DFT results

orthorhombic ordered Zn₀.₅Cd₀.₅Te [Pmc2₁, orthorhombic]
functional: B3LYP
calculated smallest direct gap: 2.077 eV

Ba2MnZn2P2O2 [I4/mmm], on the lattice of Ba2MnZn2As2O2
functional: hybrid DFT (HSE06)
calculated band gap: 0.00 eV

trigonal Au₂TiF₆ [P3̄1m, trigonal]
functional: MS2
volume: 13.7 Å³ per atom

trigonal La₂Zn₃NiAl₂ [P3m1, trigonal]
functional: PET-OMat-S (machine-learned potential)
bulk modulus: 66 GPa

α-cristobalite SiO₂, +2% biaxial strain in the (110) plane
functional: hybrid DFT (HSE06)
calculated smallest direct gap: 7.308 eV
energy relative to the unstrained cell: 1.736 meV/atom
mean in-plane stress, positive in tension: 0.902 GPa
expt.: unstrained SiO2 (P42/mnm): optical gap = 8.75 eV (single crystal, 290 K, optical absorption threshold)

monoclinic HfS₃ [P2₁/m, monoclinic], +1.5% uniaxial strain along [010]
functional: rVV10
volume: 21.2 Å³ per atom

cubic Ti₃Sn [Pm3̄m, cubic], -0.8% biaxial strain in the (001) plane
functional: hybrid DFT (HSE06)
density of states within about 0.2 eV of the Fermi level: 0.761 states/eV per atom
mean Fermi velocity: 2.597 10⁵ m/s
energy relative to the unstrained cell: 0.438 meV/atom
mean in-plane stress, positive in tension: -0.730 GPa

orthorhombic Ca₂RhNi₂ [Immm, orthorhombic]
functional: DFT (r2SCAN)
lattice constant a: 4.300 Å
lattice constant b: 4.854 Å
lattice constant c: 8.775 Å
density: 5.447 g/cm³
mean distance to the nearest neighbour: 2.631 Å

Ti6CuSn2 [P-62m]
functional: hybrid DFT (HSE06)
formation energy: -0.20 eV per atom

orthorhombic MgCN₂ [Pnma, orthorhombic], at 6 GPa
functional: WC
calculated band gap: 4.37 eV

tetragonal CaMg₂Ni₂ [I4/mmm, tetragonal]
functional: DFT-PBEsol
formation energy: -0.06 eV per atom

orthorhombic ordered In₀.₂₅Al₀.₇₅P₀.₂₅As₀.₇₅ [Pmm2, orthorhombic], at 2 GPa
functional: DFT-PBEsol
lowest optical phonon at the zone centre (negative if imaginary): 53.11 cm⁻¹

TiTa2W3N6 [P3m1]
functional: hybrid DFT (HSE06)
density of states within about 0.4 eV of the Fermi level: 0.271 states/eV per atom

1T-SnSe₂, +2% uniaxial strain along [0001]
functional: r2SCAN+D3(BJ)
remark: doubtful: two programs disagree under rev-vdW-DF2
calculated band gap: 0.95 eV
expt.: unstrained SnSe2 (P-3m1): optical gap = 1.21 eV (300 K, piezoreflectance)

tetragonal Ir₃Li [P4/mmm, tetragonal]
functional: DFT-PBEsol
calculated band gap: 0.00 eV

tetragonal Nb₂MoCo [P4/mmm, tetragonal]
functional: DFT (LDA)
magnetic moment: 0.00 μB per atom